At the r²SCAN level, SrCd2F6 [P-31m] shows an electron effective mass m* of 0.55 mₑ. According to PBEsol, Sr2PbS3 [P-3m1] has a Debye temperature (elastic) of 283.6 K. At the MACE-MPA-0 (machine-learned potential) level, Ir4Ni [Immm] shows a volume per atom of 13.8 Å^3/atom. At the r²SCAN level, K2Pd3Te4 [Fmmm] shows a volume per atom of 30.5 Å^3/atom. At the HSE06 level, CsKRb2Mg4P4 [I4mm] (biaxial ε∥ = -1%, (100) plane) shows a calculated energy gap of 2.37 eV. According to r²SCAN, BaAg2GeSSe3 [P1] has a calculated energy gap of 0.68 eV. According to r²SCAN+SOC, Ir3PtSn8 [Pm-3m] has a volume per atom of 21.6 Å^3/atom. According to PBEsol, Ti3CrN4 [Pm-3m] has a volume per atom of 9.1 Å^3/atom. At the PBEsol+DMFT level, TaPd2Al [P4/mmm] shows a largest local d moment surviving at long times in the paramagnet of 0.011 μB, a highest instantaneous on-site magnetic moment of the d electrons of 0.746 μB and a quasiparticle mass enhancement factor m*/mb of 1.010. In the lab, KCu4S3 (P4/mmm) shows a band gap of 0 eV (metallic, no gap). According to revTPSS, KCu4S3 [P4/mmm] has a calculated energy gap of 0.00 eV. According to PBEsol, NaAgHgGeSSe3 [P1] has a volume per atom of 25.8 Å^3/atom. At the r²SCAN level, HfMo5 [P4/mmm] shows a ρλ product along [001] of 12.80 10⁻¹⁶ Ω m².